Computed values

orthorhombic potassium vanadium oxide (KV₃O₇) (Pmmn) by r²SCAN -> formation energy -2.58 eV per atom
CsTe2O6 (R-3m) by r²SCAN -> formation energy -1.32 eV per atom
trigonal ScLiTeSe (P3m1) by r²SCAN -> formation energy -1.56 eV per atom
CaCu5-type Cu₅Sr by optB86b-vdW -> formation energy -0.09 eV per atom
cubic bismuth palladium selenide (BiPdSe) (P2₁3) by r²SCAN+rVV10 -> formation energy -0.41 eV per atom
triclinic strontium hafnium titanium oxide (Sr₄Hf₃TiO₁₂) (P-1) by PBE0 -> formation energy -3.42 eV per atom
tetragonal strontium yttrium oxide (SrY₂O₂) (I4/mmm) by r²SCAN+rVV10 -> formation energy -2.54 eV per atom
Sc10As3Te3 (P-62m) by GGA-PBEsol -> formation energy -1.03 eV per atom
orthorhombic thulium tantalum nitride (TmTa₂N₄) (Cmcm) by r²SCAN -> formation energy -1.61 eV per atom
TiTe5 (Cmcm) by r²SCAN+D4 -> formation energy -0.41 eV per atom
alpha-Al₁₁La₃ by r²SCAN -> formation energy -0.41 eV per atom; vs expt.: formation enthalpy = -574 kJ/mol (powder, direct calorimetry)
CaMg3GeN4 (Cm) by r²SCAN -> formation energy -0.85 eV per atom
MgZn4S5 (P3m1) by r²SCAN -> formation energy -1.10 eV per atom
rhombohedral manganese indium molybdenum selenide (Mn₂InMo₃Se₈) (R-3m) by r²SCAN -> formation energy -0.61 eV per atom
hexagonal intermetallic SmMn₆Sn₆ (P6/mmm) by r²SCAN -> formation energy -0.20 eV per atom
PbTiO3 (R-3) by HSE06+D3 -> formation energy -2.36 eV per atom; vs expt.: PbTiO3 (P4mm): formation enthalpy = -1195 kJ/mol (298 K)
TlLaF4 (Pnma) by HSE -> formation energy -3.49 eV per atom
Sr8PtN4 (R-3m) by r²SCAN+rVV10 -> formation energy -0.73 eV per atom
orthorhombic strontium zinc oxide (SrZn₂O₃) (Pmn2₁) by r²SCAN -> formation energy -2.02 eV per atom
CsGdCdSe3 (Cmcm) by r²SCAN -> formation energy -1.60 eV per atom
orthorhombic hafnium titanium phosphide (HfTi₂P) (Cmcm) by r²SCAN -> formation energy -0.94 eV per atom
orthorhombic thallium tin telluride (TlSn₃Te₄) (Cmmm) by r²SCAN+rVV10 -> formation energy -0.28 eV per atom
orthorhombic Ti₅Ge₂Sb₂ (Cmce) by r²SCAN -> formation energy -0.67 eV per atom
yttrium scandium gallium garnet (Ga₃Sc₂Y₃O₁₂) by r²SCAN -> formation energy -3.26 eV per atom